| compound | symmetry | case | theory | computed lowest direct band-gap energy E_dir [eV] | lab value |
|---|---|---|---|---|---|
| ordered In0.5Ga0.5N | P3m1, no. 156 | - | GW (G₀W₀@PBE) | 0.540 | In0.5Ga0.5N (alloy, wurtzite, P63mc): band gap = 1.75 eV (film, 295 K, optical absorption) |
| CuAuGa2Se4 | I-4, no. 82 | - | B3LYP | 1.134 | - |
| B-Ta2O5 | C2/c | - | HSE06@PBE | 5.243 | Ta2O5 (Amm2): band gap = 4.0 eV (powder, diffuse reflectance) |
| CaAl2HfO6 | Imm2, no. 44 | - | DFT-PBEsol | 4.220 | - |
| HfSnSe4 | P-3m1, no. 164 | - | HSEsol | 1.572 | - |
| ordered Sn0.25Si0.25Ge0.5 | I-42d, no. 122 | - | SCAN | 0.641 | - |
| MgTe | Fm-3m | - | GLLB-SC | 3.500 | MgTe (F-43m): band gap = 3.5 eV (quoted in the Experimental column of Table 1) |
| ordered Mg0.5Zn0.5Se | P3m1, no. 156 | +2.25% uniaxial strain parallel to [0001] | GW (G₀W₀@PBE) | 2.802 | - |